Computed values

Calculations on a (10-10) slab of wurtzite InSb (15.9 Å film) with PBEsol yield a computed minimum direct band gap of 0.378 eV. Experiment gives bulk InSb (F-43m) a band gap of 0.17 eV (298 K).
With HSE06@PBE, we obtain for monoclinic BiSb3Se2Te4 (space group Pm) a computed minimum direct band gap of 0.438 eV.
With PBEsol, we obtain for the (11-20) surface of 2H-SiC (space group P63mc) (10.8 Å film, hydrogen-capped) a computed minimum direct band gap of 2.623 eV. In the lab, bulk SiC (cubic, F-43m) shows a smallest direct gap of 6.0 eV (300 K).
With rev-vdW-DF2, we obtain for an atomically thin sheet of orthorhombic BSb (space group Fmm2) (1 layer) a computed minimum direct band gap of 0.376 eV.
Calculations on Li2SbNbO6 (space group R-3) with HSE06@PBE yield a computed minimum direct band gap of 4.930 eV.
With HSE06@PBE, we obtain for tetragonal SnS2 (space group I-42d) a computed minimum direct band gap of 2.784 eV. Experimentally, SnS2 (CdI2 type (C6), P-3m1) has a smallest direct gap of 2.88 eV (direct transition, optical absorption).
Calculations on a (11-20) slab of rhombohedral GaBAs2 (space group R3m) (11.2 Å film) with GLLB-SC yield a computed minimum direct band gap of 1.056 eV.
Calculations on the (100) surface of anatase HfO2 (space group I41/amd) (6.0 Å film) with HSE06@PBE yield a computed minimum direct band gap of 6.074 eV. In experiments on bulk HfO2 (phase not stated), the smallest direct gap is 5.9 eV.
Calculations on a (11-20) slab of rhombohedral CuAgBr2 (space group R3m) (6.1 Å film) with PBEsol yield a computed minimum direct band gap of 1.443 eV.
With PBE, we obtain for a (11-20) slab of h-BN-type MgO (3.5 Å film) a computed minimum direct band gap of 3.024 eV. As measured, bulk MgO (NaCl type, Fm-3m) has a band gap of 8.0 eV.
With PW91, we obtain for Pb2SSe (space group R-3m) a computed minimum direct band gap of 0.273 eV. In the lab, PbS0.5Se0.5 (alloy, Fm-3m) shows a band gap of 0.33 eV (300 K).
Calculations on a (11-20) slab of trigonal In2AsP (space group P3m1) (4.2 Å film) with PBE0@PBE yield a computed minimum direct band gap of 3.251 eV.
Calculations on a thin film exposing the (100) face of MgZnF4 (about 13 Å thick ({110} on the underlying tetragonal axes)) with HSE06@PBE yield a computed minimum direct band gap of 6.695 eV.
Calculations on a (100) slab of monoclinic RbAuI3 (space group C2/m) (5.9 Å film) with HSE06@PBE yield a computed minimum direct band gap of 1.411 eV.
With HSE06@PBE, we obtain for a (11-20) slab of rhombohedral GaAlSb2 (space group R3m) (13.0 Å film) a computed minimum direct band gap of 1.388 eV.
Calculations on rhombohedral HgMgSeTe (space group R3m) with PBE0@PBE yield a computed minimum direct band gap of 1.523 eV.
With HSEsol, we obtain for a (11-20) slab of trigonal InAl2NP2 (space group P3m1) (7.5 Å film) a computed minimum direct band gap of 1.858 eV.
With HSE06@PBE, we obtain for a (100) slab of orthorhombic LiC (space group Immm) (10.9 Å film) a computed minimum direct band gap of 4.700 eV.
Calculations on orthorhombic Ge2NI (space group Pmn2_1) with GLLB-SC yield a computed minimum direct band gap of 1.548 eV.
Calculations on a thin film exposing the (100) face of ZrO2 (about 9 Å thick, with Hf for the outermost Zr) with LDA yield a computed minimum direct band gap of 3.186 eV.
With PBE, we obtain for alpha-SnSe (space group Pnma) a computed minimum direct band gap of 0.887 eV. In the lab, it shows a smallest direct gap of 1.05 eV (orthorhombic layered Pmcn, 300 K, polarised white-light reflection/transmission).
Calculations on the (11-20) surface of PbSnSe2 (space group R-3m) (13.0 Å film) with r²SCAN yield a computed minimum direct band gap of 0.955 eV.
With rSCAN, we obtain for a sheet of BN (space group Fmm2) (2 layers) a computed minimum direct band gap of 4.954 eV. When BN (hexagonal (layered), P63/mmc) is measured, the smallest direct gap is 6.42 eV (film, 300 K, photocurrent excitation spectroscopy).
With HSE06, we obtain for a (11-20) slab of trigonal AlCu2InO4 (space group P-3m1) (7.8 Å film) a computed minimum direct band gap of 1.491 eV.